| Compound | Space group | Case | Method | Remark | Result | measured |
|---|---|---|---|---|---|---|
| rhombohedral CdB2GeO6 | R-3, #148 | Bi dopant on a Cd site (Bi_Cd), 1 in 4 | MACE-MPA-0 (machine-learned potential) | - | substitution energy 0.4 eV | - |
| Hf2PdH2 | I4/mmm | (101) surface, 12.2 Å film | HSE06 | - | work function 3.7 eV | - |
| trigonal Ga4Al2P3Sb3 | P3m1, #156 | - | TM | - | calculated gap between filled and empty levels 0.000 eV | - |
| trigonal Mg3Nb6O11 | P-3m1, #164 | Zn dopant on a Mg site (Zn_Mg) (4-fold site), 1 in 6 | r2SCAN+rVV10 | - | substitution energy 2.6 eV | - |
| monoclinic ordered Zr0.5Ti0.5Sb | P2_1, #4 | - | N12-SX | - | density of states within about 0.2 eV of the Fermi level 0.383 states/eV per atom | - |
| monoclinic BaSrBi4O8 | Cm, #8 | - | EV93 | doubtful | hole mass (harmonic mean over directions) 1.581 m_e | - |
| (101) tetragonal Nb5Cr4Fe surface | P4/mmm, #123 | 9.0 Å film | r²SCAN | - | calculated band gap 0.0 eV | - |
| scheelite-type CaMoO4 | I41/a | Na substituting for Mo, 1 in 4 | PBEsol | doubtful | calculated widest gap near the Fermi level 1.729 eV | undoped CaMoO4 (tetragonal scheelite, I41/a): band gap 3.79 eV (powder, UV-vis diffuse reflectance) |
| α-NiMoO4 | C2/m | Nb substituting for Mo (site 2 of 2), 25% Nb | Hartree-Fock | - | net spin moment of the cell 7 μB; largest spin moment on one atom 1.872 μB | - |
| monoclinic MgCdZn2Se2S2 | Cm, #8 | - | PBEsol | - | mean distance from S to its 4 nearest neighbours 2.417 Å; mean distance from Se to its 4 nearest neighbours 2.517 Å | - |
| monoclinic VPt2Se4Te2 | C2/m, #12 | I dopant on a Te site (I_Te), 1 in 6 | r2SCAN+D3(BJ) | - | lattice constant a 6.637 Å; lattice constant b 11.16 Å; lattice constant c 5.634 Å; mean distance from the doped site to its 3 nearest neighbours 2.728 Å; change in volume per atom 2.465 % | - |
| Sr2Ag | - | (101)-oriented slab, about 10 Å thick | PBEsol | - | density of states within about 0.2 eV of the Fermi level 0.863 states/eV per atom | - |
| orthorhombic Mg2InCuAl3Ge2 | Amm2, #38 | - | PBEsol+D3(BJ) | - | bulk modulus 80 GPa | - |
| tetragonal Fe2PtPdSi2 | P4mm, #99 | Ru dopant on a Fe site (Ru_Fe), 1 in 8 | r²SCAN | - | density of states within about 0.4 eV of the Fermi level 0.467 states/eV per atom; spin polarisation near the Fermi level -59.78 %; net spin moment of the cell 15.63 μB; largest spin moment on one atom 2.501 μB | - |
| tetragonal Zr2Co2Au | P4/mbm, #127 | neutral Co antisite on the Zr site (Co_Zr), 30-atom cell | r²SCAN | - | spin polarisation near the Fermi level -7.18 %; largest spin moment on one atom 1.954 μB | - |
| (11-20) rhombohedral Co3Cu5 surface | R-3m, #166 | 4.9 Å film | r²SCAN | - | work function 4.4 eV | - |